Calculated properties

DFT (PBE) run on HfZr₂CN₂ (P3m1, trigonal) finished: ΔE_f = -1.53 eV/atom
DFT (PBEsol) run on hexagonal WSi2 (P6422) (remark: doubtful: it includes the strain energy of another functional's geometry) finished: ΔE_f = -0.37 eV/atom; vs experimental value: WSi2 (I4/mmm): formation enthalpy = -94.1 kJ/mol, or -0.325 eV/atom (298 K)
DFT-LDA run on CoPSe₃ (R-3, rhombohedral) (remark: doubtful: it includes the strain energy of another functional's geometry) finished: ΔE_f = -0.20 eV/atom
PBE+U run on V₃SbF₁₂ (Im-3m, cubic) finished: ΔE_f = -3.02 eV/atom
r²SCAN+D3(BJ) run on Mg₃Zn₂O₅ (R-3m, rhombohedral) finished: ΔE_f = -2.45 eV/atom
r2SCAN meta-GGA run on YTe (P-6m2) finished: ΔE_f = -1.51 eV/atom
RPBE run on BiGaO₃ (P6₃/mmc, hexagonal) (remark: doubtful: it includes the strain energy of another functional's geometry) finished: ΔE_f = -1.21 eV/atom
DFT (PBE) run on Al₄HfZrC₅ (R3m, rhombohedral) finished: ΔE_f = -0.45 eV/atom
PET-OMat-S (machine-learned potential) run on TlAlPAs (R3m, rhombohedral) finished: ΔE_f = -0.13 eV/atom
DFT (PBEsol) run on PtNi₃SiGe₃ (Pm, monoclinic) finished: ΔE_f = -0.46 eV/atom
DFT (PBE) run on SiZrSnS6 (P3m1) finished: ΔE_f = -0.38 eV/atom
DFT (PBEsol) run on SnSi3C2Ge2 (Cm) (remark: doubtful: it includes the strain energy of another functional's geometry) finished: ΔE_f = 0.19 eV/atom
PET-MAD-S 1.6 (machine-learned potential) run on NaF (P63/mmc) finished: ΔE_f = -2.90 eV/atom; vs experimental value: NaF (rock-salt, Fm-3m): formation enthalpy = -2.949 eV/atom
PBEsol+SOC run on AgH₂N (I-4, tetragonal) finished: ΔE_f = 0.14 eV/atom
r²SCAN+rVV10 run on Co₂TiAl₄ (Cm, monoclinic) (remark: doubtful: it includes the strain energy of another functional's geometry) finished: ΔE_f = -0.32 eV/atom
DFT (PBEsol) run on NbC₂ (P6/mmm, hexagonal) finished: ΔE_f = 1.12 eV/atom
DFT (PBEsol) run on CaTi₂S₄ (Imma, orthorhombic) finished: ΔE_f = -1.45 eV/atom
MACE-MPA-0 (machine-learned potential) run on AlCl₃ (Pm-3m, cubic) finished: ΔE_f = -1.37 eV/atom; vs experimental value: AlCl3 (C2/m): formation enthalpy = -694 kJ/mol (298 K)
DFT (PBEsol) run on YZrFe₄ (F-43m, cubic) finished: ΔE_f = -0.20 eV/atom
DFT-LDA run on L12 Fe3Pt (Pm-3m) (remark: doubtful) finished: ΔE_f = -0.01 eV/atom
SevenNet-0 (machine-learned potential) run on Ba₃LaTa₃O₁₂ (R3m, rhombohedral) finished: ΔE_f = -3.09 eV/atom
MACE-MPA-0 (machine-learned potential) run on AlTaO₄ (I4₁md, tetragonal) finished: ΔE_f = -3.07 eV/atom
SevenNet-0 (machine-learned potential) run on GaAl5Sb6 (P3m1) finished: ΔE_f = -0.18 eV/atom
r2SCAN meta-GGA run on Ga₄Te₃Se (P3m1, trigonal) (remark: doubtful: it includes the strain energy of another functional's geometry) finished: ΔE_f = -0.48 eV/atom
AM05 run on HfVCSi (R3m, rhombohedral) (remark: doubtful: it includes the strain energy of another functional's geometry) finished: ΔE_f = -0.54 eV/atom
r2SCAN meta-GGA run on Cs2CaV4O12 (P4/mmm) finished: ΔE_f = -2.71 eV/atom
PBE+D3(BJ) run on Zr₂S₃Se (P3m1, trigonal) finished: ΔE_f = -1.58 eV/atom
MACE-MPA-0 (machine-learned potential) run on Ru₇Co (Im-3m, cubic) finished: ΔE_f = 0.57 eV/atom
SevenNet-l3i5 (machine-learned potential) run on Mo₂Rh (Fm-3m, cubic) finished: ΔE_f = 0.56 eV/atom
DFT-LDA run on HfVS₃Se, 2D sheet finished: ΔE_f = -1.16 eV/atom
DFT (PBE) run on CaGa2 (P6/mmm), started as P-3m1 (remark: doubtful: it includes the strain energy of another functional's geometry) finished: ΔE_f = -0.45 eV/atom; vs experimental value: CaGa2 (P63/mmc): formation enthalpy = -116 kJ/mol, or -0.402 eV per atom (give or take 0.05, at 298 K, by liquid-gallium solution calorimetry)
PET-OMAD-S+D3(BJ) (machine-learned potential) run on PbZn₄S₅ (R3m, rhombohedral) finished: ΔE_f = -0.73 eV/atom